Calculated properties

1. rhombohedral Ge1 N8 Si5 in #166: PET-OMat-S (machine-learned potential) bulk elastic modulus 272 GPa
2. Cu3TaAs2I2 in Cmm2: PET-MAD-S 1.6 (machine-learned potential) bulk elastic modulus 28 GPa
3. Sc2GaN3 in Immm, on the lattice of Sc2InN3: DFT (PBEsol) bulk elastic modulus 141 GPa
4. tetragonal Ga1 N1 O4 in #82: DFT-LDA bulk elastic modulus 61 GPa
5. fcc aluminum: PET-OMat-S (machine-learned potential) bulk elastic modulus 76 GPa [experimental value: bulk modulus = 72 GPa (fcc, isothermal)]
6. tetragonal Cr1 O6 V2 in #121: MACE-MPA-0 (machine-learned potential) bulk elastic modulus 144 GPa
7. trigonal Se (selenium) in #152: PBE+D3(BJ) bulk elastic modulus 28 GPa [experimental value: bulk modulus = 9.1 GPa (hexagonal, 298 K)]
8. cubic Cs2 S6 Ta1 V1 in #225: PET-OMAD-S (machine-learned potential) bulk elastic modulus 83 GPa
9. tetragonal Cd1 Co3 O4 in #115: PET-OMat-S (machine-learned potential) (remark: not the ground state) bulk elastic modulus 116 GPa
10. trigonal S1 Se2 Sn3 in #164, constrained to the Pb₃SSe₂ lattice: DFT (PBEsol) bulk elastic modulus 41 GPa
11. tetragonal Al2 Bi1 O6 Sc1 in #123: MACE-MPA-0 (machine-learned potential) bulk elastic modulus 194 GPa
12. tetragonal Al3 Ga1 P2 Sb2 in #115: r2SCAN+D3(BJ) bulk elastic modulus 73 GPa
13. Li2Mg in Fd-3m: MACE-MPA-0 (machine-learned potential) bulk elastic modulus 21 GPa
14. monoclinic Au1 Cu1 Mn2 Sb2 in #8: MACE-MPA-0 (machine-learned potential) bulk elastic modulus 63 GPa
15. orthorhombic GeTe (germanium telluride) in #62: rVV10 bulk elastic modulus 28 GPa [experimental value: GeTe (rhombohedral, R3m): bulk modulus = 38.7 GPa (ceramic, 300 K, derived from ultrasonic sound velocities)]
16. hexagonal Li₂S (lithium sulfide) in #194: SevenNet-l3i5 (machine-learned potential) bulk elastic modulus 41 GPa [experimental value: Li2S (Fm-3m): bulk modulus = 52 GPa]
17. cubic hafnium oxide: PET-OMat-S (machine-learned potential) bulk elastic modulus 247 GPa [experimental value: HfO2 (PbCl2 type, Pnma): bulk modulus = 340 GPa]
18. cubic Cu1 Ta1 in #221, initial symmetry P4/mmm: ADP (force field) bulk elastic modulus 369 GPa
19. cubic Au1 Li3 in #225: r2SCAN meta-GGA bulk elastic modulus 37 GPa
20. rhombohedral Ga3 O6 Sc1 in #155: GFN1-xTB (tight binding) bulk elastic modulus 132 GPa
21. cubic Bi1 Ni1 Sc1 in #216, constrained to the ScNiSb lattice: MACE-MPA-0 (machine-learned potential) bulk elastic modulus 137 GPa
22. hexagonal Al5 Ta1 in #182: DFT (PBE) bulk elastic modulus 110 GPa
23. tetragonal Al1 Co1 Ti1 in #107: MACE-MPA-0 (machine-learned potential) bulk elastic modulus 135 GPa
24. orthorhombic Ge1 Ni1 Pt1 Si1 in #31: PET-OMat-S (machine-learned potential) bulk elastic modulus 147 GPa